According to DFT-r2SCAN, PdMnTe (Pnma) has a volume of 20.2 Å³ per atom.
At the DFT-r2SCAN level, samarium disulfide (Immm) shows a volume of 24.1 Å³ per atom.
At the r2SCAN+rVV10 level, CaZnNI (Pbca) shows a volume of 24.4 Å³ per atom.
According to DFT-r2SCAN, fcc gallium has a volume of 18.0 Å³ per atom. Experimentally, Ga (Cmcm) has a volume of 18.68 Å³/atom (257 K, diffraction).
According to HSE06+D3, Sn₂Bi₂Se₅ (P-3m1) has a volume of 26.7 Å³ per atom.
According to DFT-r2SCAN, FePdP6 (C2/m) has a volume of 15.4 Å³ per atom.
At the DFT-r2SCAN level, Hf₄C₃ (R-3m) shows a volume of 14.2 Å³ per atom.
According to DFT-r2SCAN, V₅TiC₆ (C2/m) has a volume of 9.1 Å³ per atom.
At the DFT-r2SCAN level, SrBaSi₄ (P-3m1) shows a volume of 24.5 Å³ per atom.
According to r2SCAN+rVV10, Hg₂GeTe₄ (I-4) has a volume of 32.6 Å³ per atom.
According to r2SCAN+rVV10, Bi₄Ba₃KO₁₂ (P-42m) has a volume of 15.9 Å³ per atom.
At the r2SCAN+rVV10 level, Be3N2 (P63/mmc) shows a volume of 6.8 Å³ per atom. Experiment gives Be3N2 (Ia-3) a volume of 6.75 Å³/atom (diffraction).
According to DFT-r2SCAN, Ag2Al7 (P-31m) has a volume of 16.2 Å³ per atom.
At the DFT-r2SCAN level, W₂ScB₆ (R-3m) shows a volume of 9.3 Å³ per atom.
At the r2SCAN+rVV10 level, In₃BrCl₃ (Pm-3m) shows a volume of 30.9 Å³ per atom.
According to DFT-r2SCAN, rock salt zirconium carbide (Fm-3m) has a volume of 13.1 Å³ per atom. Experiment gives ZrC (Fm-3m) a volume of 12.98 Å³/atom (298 K, diffraction).